Task: estimate the HISS result for Cu2InGaTe2Se2 (space group P1, triclinic).
Answer: volume per atom 25.8 Å³/atom

Q: What does LDA give for LiH4WNS4 (space group I-4, tetragonal)?
A: The volume per atom is 15.4 Å³/atom.

Task: estimate the r2SCAN result for ZnBiO2I (space group I4mm, tetragonal).
Answer: orientationally averaged effective hole mass (harmonic average) 0.731 m_e

Task: estimate the LDA result for Hf3Te2 (space group I4/mmm, tetragonal) (biaxially strained by -0.75% in the (001) plane).
Answer: electronic DOS in a window of about ±0.2 eV centered on the Fermi energy 0.515 states/eV per atom

Task: estimate the PBEsol result for RbAg2F3 (space group Immm, orthorhombic) (at the lattice parameters of RbNa2F3).
Answer: theoretical bandgap 0.00 eV

Task: estimate the HSE06 result for Cu3Zn2Sb (space group P-3m1, trigonal) (remark: without LO-TO splitting).
Answer: maximum zone-center phonon frequency (no LO-TO splitting) 170 cm⁻¹

Task: estimate the PBEsol result for Ti2Al (space group I4/mmm, tetragonal).
Answer: E_f -0.27 eV/atom

Q: What does r2SCAN give for CaC4S4 (space group I41/amd) (remark: doubtful)?
A: The conduction-band effective mass is 0.99 m_e.

Task: estimate the PBEsol+D3(BJ) result for Mg4CdZnO6 (space group P2/m, monoclinic).
Answer: volume per atom 9.9 Å³/atom

Task: estimate the MS0 result for cubic InN (+2.4% uniaxial deformation along [111], cell otherwise fixed).
Answer: E_strained − E_unstrained 5.421 meV atom⁻¹ and applied uniaxial stress (σ > 0 for tension) 5.420 GPa

Task: estimate the LDA result for ZnCdHgAsI3 (space group Pm, monoclinic).
Answer: E_f -0.54 eV/atom

Task: estimate the r2SCAN result for magnetite (Fe3O4) (ε_[001] = +3%, uniaxial).
Answer: volume per atom 10.9 Å³/atom
As measured, unstrained Fe3O4 (Fd-3m) has a volume of 10.57 Å³/atom (diffraction).

Task: estimate the PET-OMat-S (machine-learned potential) result for Ga2Al2AsSb3 (space group R3m, rhombohedral) (at the lattice parameters of Ga2Al2PSb3) (remark: without LO-TO splitting).
Answer: maximum zone-center phonon frequency (no LO-TO splitting) 358 cm⁻¹

Task: estimate the WC result for AuCu I (-2.4% uniaxial deformation along [001], cell otherwise fixed).
Answer: electronic DOS in a window of about ±0.2 eV centered on the Fermi energy 0.298 states/eV per atom

Q: What does LDA give for r-BN (space group R3m) (+1% uniaxial strain along [11-20])?
A: The E_strained − E_unstrained is 2.264 meV atom⁻¹ and the applied uniaxial stress (σ > 0 for tension) is 8.509 GPa.

Task: estimate the PBEsol result for SrIrNi (space group Imma, orthorhombic).
Answer: Debye temperature from elastic constants 287.1 K

Q: What does r2SCAN give for Zn2Hg2SeS3 (space group P1, triclinic)?
A: The E_f is -0.50 eV/atom.

Task: estimate the mBJ result for Pb3SrO4 (space group Cmmm, orthorhombic) (remark: doubtful).
Answer: orientationally averaged effective hole mass (harmonic average) 0.207 m_e

Task: estimate the r2SCAN result for Sr2Cu2In (space group Immm).
Answer: volume per atom 25.5 Å³/atom

Task: estimate the r2SCAN+rVV10 result for Sn2Ge2S3Te (space group Pm, monoclinic).
Answer: density 5.034 g/cm^3, average nearest-neighbor distance ⟨dNN⟩ 2.551 angstrom, a-axis length 4.722 angstrom, length of lattice vector b 3.900 angstrom, unit cell dimension c 10.86 angstrom and β angle of the conventional unit cell 90.23 degrees

Q: What does r2SCAN+SOC give for ReRh2 (space group Cmcm)?
A: The volume per atom is 13.9 Å³/atom.

Task: estimate the LC-ωPBE result for AlB2P2As (space group Imm2, orthorhombic).
Answer: theoretical bandgap 5.66 eV

Task: estimate the r2SCAN result for Pb4Ge3Sn (space group P3m1, trigonal).
Answer: electronic DOS in a window of about ±0.2 eV centered on the Fermi energy 0.261 states/eV per atom

Task: estimate the HSE06 result for Cs2TiSe3 (space group Cmcm, orthorhombic).
Answer: frequency of the lowest Γ-point optical mode (negative values denote imaginary frequencies) 28.57 cm⁻¹

Q: What does r2SCAN+D3(BJ) give for Rb2LuScS4 (space group P-3m1, trigonal)?
A: The E_f is -2.15 eV/atom.

Task: estimate the MACE-MPA-0 (machine-learned potential) result for Sn7S2Se2Te3 (space group C2/m, monoclinic).
Answer: frequency of the lowest Γ-point optical mode (negative values denote imaginary frequencies) -25.56 cm⁻¹

Task: estimate the r2SCAN result for Pb2SnS2Te (space group P-3m1) (at 2 GPa).
Answer: frequency of the lowest Γ-point optical mode (negative values denote imaginary frequencies) -36.95 cm⁻¹

Q: What does PBEsol give for L12 CrNi3 (space group Pm-3m, cubic) (ε_[001] = +1%, uniaxial)?
A: The net spin moment is 0.54 Bohr magnetons per atom.

Q: What does PBEsol give for PdPt2Sb2 (space group R-3m, rhombohedral) (+2% uniaxial deformation along [1-100], cell otherwise fixed)?
A: The electronic DOS in a window of about ±0.2 eV centered on the Fermi energy is 0.374 states/eV per atom, the E_strained − E_unstrained is 4.245 meV atom⁻¹ and the applied uniaxial stress (σ > 0 for tension) is 3.386 GPa.

Task: estimate the LDA result for InAl3N3As (space group R3m).
Answer: electronic DOS in a window of about ±0.2 eV centered on the Fermi energy 0.147 states/eV per atom

Task: estimate the MS-PBEl result for LaCu2B2C (space group I4/mmm, tetragonal).
Answer: electronic DOS in a window of about ±0.2 eV centered on the Fermi energy 0.352 states/eV per atom

Q: What does PET-MAD-S 1.6 (machine-learned potential) give for tetragonal BaWO4 (biaxially strained by -1% in the (001) plane)?
A: The E_strained − E_unstrained is 1.139 meV atom⁻¹ and the mean in-plane stress σ∥ (positive = tensile) is -1.098 GPa.